Computed values

| formula | space group | system | theory | remark | result | experiment |
|---|---|---|---|---|---|---|
| ScPO<sub>4</sub> | I-4 | +0.8% (001) biaxial strain | DFT (r2SCAN) | doubtful | orientationally averaged effective hole mass (harmonic average) 2.101 m_e | - |
| Ti | Fm-3m | - | DFT-PBE | - | elastic stiffness coefficient c<sub>44</sub> 57.78 GPa | - |
| Ni<sub>2</sub>In<sub>3</sub> | P-3m1 | - | DFT-PBEsol | - | near-Fermi-level density of states (DOS, window half-width ≈ 0.2 eV) 0.333 states/eV per atom | - |
| Zn<sub>3</sub>GeO<sub>4</sub> | R3m | +0.5% (0001) biaxial strain | rev-vdW-DF2 | - | relative change in the (0001) interplanar spacing -0.410 % | - |
| FeNi<sub>2</sub>O<sub>4</sub> | Fd-3m | (001) in-plane biaxial strain of -2.25%, no out-of-plane cell relaxation | revPBE | doubtful | near-Fermi-level density of states (DOS, window half-width ≈ 0.4 eV) 0.706 states/eV per atom | - |
| AgNiAsO<sub>4</sub> | Cmcm | - | PBE+U | - | magnetic moment 0.00 μ_B/atom | - |
| AuAlSe2 | Pmn21 | +1.2% uniaxial strain along [100] | PBE+D3(BJ) | doubtful: the k-points may have missed a band edge, or a crossing of bands | electron band mass 0.43 m_e | - |
| In<sub>5</sub>GaSe<sub>6</sub> | - | ultrathin sheet | DFT (r2SCAN) | - | unit-cell parameter a 3.987 Å; unit-cell parameter b 20.75 Å; mean NN distance 2.600 Å; vertical height h between the lowest and highest atoms 5.413 Å; shortest Se nearest-neighbour distance 2.465 Å; maximum first-shell bond length around selenium 2.670 Å | - |
| Fe<sub>2</sub>Co<sub>5</sub>Pd<sub>3</sub> | P3m1 | - | EAM (force field) | - | V/N 12.5 A^3/atom | - |
| CdZnIn<sub>4</sub>O<sub>8</sub> | F-43m | - | MACE-MPA-0 (machine-learned potential) | - | bulk modulus B<sub>0</sub> 130 GPa | - |
| In2Al2S5O | C2 | - | DFT-PBEsol | - | electron band mass 0.15 m_e | - |
| NbCrCN | P3m1 | +3% (11-20) biaxial strain | DFT-PBE | - | near-Fermi-level density of states (DOS, window half-width ≈ 0.2 eV) 0.183 states/eV per atom; E<sub>strain</sub> 34.54 meV per atom; average in-plane stress (σ<sub>xx</sub> + σ<sub>yy</sub>)/2 (tensile > 0) 18.50 GPa | - |
| NaRuO<sub>2</sub> | R-3m | under uniaxial strain of -3% in the [0001] direction | DFT-PBE | - | unit-cell parameter a 3.137 Å; unit cell dimension c 15.50 Å; density 5.886 g cm⁻³; mean NN distance 2.164 Å; shortest O nearest-neighbour distance 2.096 Å; maximum first-shell bond length around oxygen 2.096 Å | unstrained NaRuO2 (R-3m): a = 3.018, c = 16.493 Å (diffraction) |
| 4H-SiC | P6<sub>3</sub>mc | +2.25% (0001) biaxial strain | DFT (LDA) | - | V/N 10.6 A^3/atom | unstrained SiC (51-layer polytype, R3m): volume 10.34 Å³/atom (diffraction) |
| TaC | P6<sub>3</sub>mc | - | DFT-PBEsol | - | near-Fermi-level density of states (DOS, window half-width ≈ 0.4 eV) 0.428 states/eV per atom | - |
| CdZn<sub>6</sub>O<sub>7</sub> | Imm2 | +2.4% (010) biaxial strain | DFT-PBEsol | doubtful: the gap is so narrow that the bands may be inverted | orientationally averaged effective hole mass (harmonic average) 0.181 m_e | - |